Volume: theory against experiment

C18H10S2 (P21/c). Calculations give 10.02 Å³/atom with vdW-DF3-opt2, 9.553 Å³/atom with LDA, 10.26 Å³/atom with rVV10, 10.21 Å³/atom with r2SCAN+rVV10, 9.808 Å³/atom with PET-OMAD-S+D3(BJ) (machine-learned potential), 10.27 Å³/atom with r2SCAN+D3(BJ), 10.37 Å³/atom with r2SCAN+D4 and 10.3 Å³/atom with HSE06+D3(BJ). Measurements give 10.55 Å³/atom (120 K, diffraction).

TmZn2 (Imma). Calculations give 19.08 Å³/atom with PBEsol, 19.53 Å³/atom with SevenNet-0 (machine-learned potential) and 18.84 Å³/atom with r2SCAN. Experiment gives 19.50 Å³/atom (diffraction).

antifluorite Rb2S (Fm-3m). Calculations give 39.14 Å³/atom with r2SCAN, 36.45 Å³/atom with HSE06+D3, 37.65 Å³/atom with PBEsol, 39.31 Å³/atom with PET-OMATPES (a learned potential that was trained on r2SCAN), at its own relaxed structure and not DFT's, 40.05 Å³/atom with PBE, 39.04 Å³/atom with AM05, 39.28 Å³/atom with HSE06 and 39.2 Å³/atom with PBE0. In the lab it is 37.31 Å³/atom (diffraction).

Na2Ni(CN)4·3H2O (P-1). Calculations give 11.93 Å³/atom with r2SCAN and 11.5 Å³/atom with r2SCAN+rVV10. Measurements give 12.35 Å³/atom (295 K, diffraction), 12.15 Å³/atom (100 K, diffraction) and 12.29 Å³/atom (30 K, diffraction).